DFT results

crystal	symmetry	case	theory	remark	result	lab value
RaMn2O3	C2/m	Al substituting for Mn, 1 in 12	DFT (r2SCAN)	doubtful: the moment doesn't fit the electron count, so bands are partly filled on this k-mesh	theoretical widest DOS gap near the Fermi level E<sub>F</sub> 1.353 eV; theoretical gap between the highest occupied and lowest unoccupied levels 0.000 eV	-
Al<sub>2</sub>FeLaO<sub>6</sub>	R3	neutral vacancy on the Al sublattice (VAl) (site 2 of 2), 40-atom host supercell	hybrid DFT (HSE06)	not the ground state	theoretical widest DOS gap near the Fermi level E<sub>F</sub> 1.676 eV; theoretical gap between the highest occupied and lowest unoccupied levels 1.676 eV; cell spin magnetic moment 17 Bohr magnetons; max. atomic spin moment m<sub>s</sub> 4.140 Bohr magnetons	-
zinc-blende ZnO	-	-	DFT (r2SCAN)	-	theoretical widest DOS gap near the Fermi level E<sub>F</sub> 1.117 eV; theoretical gap between the highest occupied and lowest unoccupied levels 1.117 eV	band gap 3.27 eV (zinc blende)
orthorhombic magnesium silicon nitride	Pna2<sub>1</sub>	-	DFT (LDA)	-	theoretical widest DOS gap near the Fermi level E<sub>F</sub> 4.128 eV; theoretical gap between the highest occupied and lowest unoccupied levels 4.128 eV	band gap 5.6 eV (wurtzite-type superstructure, orthorhombic, powder, X-ray absorption and emission spectroscopy)
ordered In<sub>0.5</sub>Al<sub>0.5</sub>P<sub>0.75</sub>As<sub>0.25</sub>	Cmm2	Al-site Cd (CdAl), site fraction 1/8	hybrid DFT (HSE06)	-	theoretical widest DOS gap near the Fermi level E<sub>F</sub> 1.895 eV; theoretical gap between the highest occupied and lowest unoccupied levels 0.000 eV	-
MnBa<sub>3</sub>Ge<sub>2</sub>O<sub>8</sub>	P-3m1	neutral antisite Mn on the Ge sublattice (MnGe), 28-atom host supercell	hybrid DFT (HSE06)	-	theoretical widest DOS gap near the Fermi level E<sub>F</sub> 2.018 eV; theoretical gap between the highest occupied and lowest unoccupied levels 0.295 eV; cell spin magnetic moment 13 Bohr magnetons; max. atomic spin moment m<sub>s</sub> 4.582 Bohr magnetons	-
AlN	R3m	-	hybrid DFT (HSE06)	-	theoretical widest DOS gap near the Fermi level E<sub>F</sub> 5.103 eV; theoretical gap between the highest occupied and lowest unoccupied levels 5.103 eV	AlN (adamantine, P63mc): band gap 6.2 eV (300 K)
Pb4CdTe5	C2/m	Sn substituting for Pb (site 2 of 2), 1 in 12	DSH	-	theoretical widest DOS gap near the Fermi level E<sub>F</sub> 0.621 eV; theoretical gap between the highest occupied and lowest unoccupied levels 0.621 eV	-
pseudobrookite-type magnesium dititanate	-	Ti-site Ag (AgTi), site fraction 1/12	hybrid DFT (HSE06)	-	theoretical widest DOS gap near the Fermi level E<sub>F</sub> 1.728 eV; theoretical gap between the highest occupied and lowest unoccupied levels 1.676 eV; cell spin magnetic moment 1 Bohr magnetons; max. atomic spin moment m<sub>s</sub> 0.356 Bohr magnetons	undoped MgTi2O5 (Cmcm): band gap 3.6 eV (298 K)
YHBrI	P63mc	-	GW (G0W0@r²SCAN)	-	theoretical widest DOS gap near the Fermi level E<sub>F</sub> 4.840 eV; theoretical gap between the highest occupied and lowest unoccupied levels 4.840 eV	-
ordered BaS<sub>0.25</sub>Se<sub>0.75</sub>	Pmmm	Se-site Te (TeSe) (site 1 of 2), x_Te = 16.7%	hybrid DFT (HSE06)	-	theoretical widest DOS gap near the Fermi level E<sub>F</sub> 2.699 eV; theoretical gap between the highest occupied and lowest unoccupied levels 2.699 eV	-
ordered Cs<sub>0.5</sub>Rb<sub>0.5</sub>C	Pnma	-	DD-r²SCANH	-	theoretical widest DOS gap near the Fermi level E<sub>F</sub> 6.403 eV; theoretical gap between the highest occupied and lowest unoccupied levels 6.403 eV	-
Tl<sub>2</sub>AgI<sub>3</sub>	R-3	I-site Br (BrI) (1-fold site), site fraction 1/18	DFT (r2SCAN)	-	theoretical widest DOS gap near the Fermi level E<sub>F</sub> 2.694 eV; theoretical gap between the highest occupied and lowest unoccupied levels 2.694 eV	-
rhombohedral double perovskite TaBiBa<sub>2</sub>O<sub>6</sub>	-	Bi-site Pd (PdBi), site fraction 1/4	DFT (PBEsol)	doubtful	theoretical widest DOS gap near the Fermi level E<sub>F</sub> 1.535 eV	TaBiBa2O6 (R-3): band gap 3.2 eV (film, 40 nm, optical absorption)
Zn<sub>2</sub>HgS<sub>3</sub>	R3	-	hybrid DFT (HSE06)	-	theoretical widest DOS gap near the Fermi level E<sub>F</sub> 2.024 eV; theoretical gap between the highest occupied and lowest unoccupied levels 2.024 eV	-
ordered K<sub>0.5</sub>Na<sub>0.5</sub>AlSi	P4mm	Al-site Ga (GaAl), site fraction 1/16	r²SCANh	-	theoretical widest DOS gap near the Fermi level E<sub>F</sub> 0.415 eV; theoretical gap between the highest occupied and lowest unoccupied levels 0.415 eV	-
barium dioxide (BaO<sub>2</sub>)	Cmce	-	r²SCAN+D3(BJ)-ATM	-	theoretical widest DOS gap near the Fermi level E<sub>F</sub> 3.169 eV; theoretical gap between the highest occupied and lowest unoccupied levels 3.169 eV	-
ordered In<sub>0.25</sub>Ga<sub>0.75</sub>P<sub>0.75</sub>Sb<sub>0.25</sub>	Pm	In-site Pb (PbIn), site fraction 1/4	LAK	-	theoretical widest DOS gap near the Fermi level E<sub>F</sub> 0.428 eV; theoretical gap between the highest occupied and lowest unoccupied levels 0.000 eV	-
ZnTl<sub>2</sub>SiTe<sub>4</sub>	I-42m	neutral vacancy on the Te sublattice (VTe), 32-atom host supercell	DD-r²SCANH	-	theoretical widest DOS gap near the Fermi level E<sub>F</sub> 1.170 eV; theoretical gap between the highest occupied and lowest unoccupied levels 1.170 eV	-
distrontium stannate (Sr<sub>2</sub>SnO<sub>4</sub>)	Cmce	Sr-site vanadium, x_V = 25%	DD-PBE0	-	theoretical widest DOS gap near the Fermi level E<sub>F</sub> 3.687 eV; theoretical gap between the highest occupied and lowest unoccupied levels 3.687 eV; cell spin magnetic moment 1 Bohr magnetons; max. atomic spin moment m<sub>s</sub> 0.779 Bohr magnetons	undoped Sr2SnO4 (Cmce): optical gap 4.6 eV (roughly, at an unstated temperature, by optical absorption)
InHg<sub>2</sub>RbTe<sub>4</sub>	I222	neutral antisite Te on the Hg sublattice (TeHg), 32-atom host supercell	hybrid DFT (HSE06)	doubtful	theoretical widest DOS gap near the Fermi level E<sub>F</sub> 0.485 eV	-
PtS<sub>4</sub>F	P-1	F-site Cl (ClF), site fraction 1/4	DFT (LDA)	-	theoretical widest DOS gap near the Fermi level E<sub>F</sub> 1.352 eV; theoretical gap between the highest occupied and lowest unoccupied levels 1.352 eV	-
MgCa<sub>5</sub>S<sub>6</sub>	C2/m	Ca-site In (InCa) (site 1 of 3), x_In = 20%	hybrid DFT (HSE06)	-	theoretical widest DOS gap near the Fermi level E<sub>F</sub> 1.661 eV; theoretical gap between the highest occupied and lowest unoccupied levels 0.304 eV; cell spin magnetic moment 0.998 Bohr magnetons; max. atomic spin moment m<sub>s</sub> 0.384 Bohr magnetons	-
Ba3OS2	P-3m1	neutral S interstitial, 24-atom cell	hybrid DFT (HSE06)	-	theoretical widest DOS gap near the Fermi level E<sub>F</sub> 3.083 eV; theoretical gap between the highest occupied and lowest unoccupied levels 3.083 eV	-